DFT results

With GGA-PBEsol, we obtain for 2H-MnBaO3 in P6_3/mmc (remark: doubtful) a maximum site-projected spin moment of 2.393 μ_B. Experimentally, it has an ordered moment of 1.31 μB (for Mn, 1.7 K, neutron powder diffraction).
With GGA-PBEsol, we obtain for a neutral missing Br atom (VBr) in ordered CsCl0.6Br0.4 in Cmmm (30-atom supercell) a maximum site-projected spin moment of 0.022 μ_B.
With r²SCAN, we obtain for a neutral missing Ti atom (VTi) in TiSiN2O in Cc (40-atom supercell) a maximum site-projected spin moment of 0.599 μ_B.
With GGA-PBEsol, we obtain for C substituting for N (next to 3 Si) in Ge3Si3N8 in P-6 (1 in 16) a maximum site-projected spin moment of 0.353 μ_B.
With r²SCAN, we obtain for the (111) surface plane of L12 Ni3Cu (film 10.1 angstroms in thickness) a maximum site-projected spin moment of 0.779 μ_B.
With GGA-PBE, we obtain for a neutral missing Ga atom (VGa) in alpha-GaN (36-atom supercell) a maximum site-projected spin moment of 0.440 μ_B.
Calculations on a 2D slab of alpha-TiBr3 (2-layer) with HSE yield a maximum site-projected spin moment of 0.859 μ_B.
Calculations on CrOCl in Pmmn with optB88-vdW yield a maximum site-projected spin moment of 2.793 μ_B.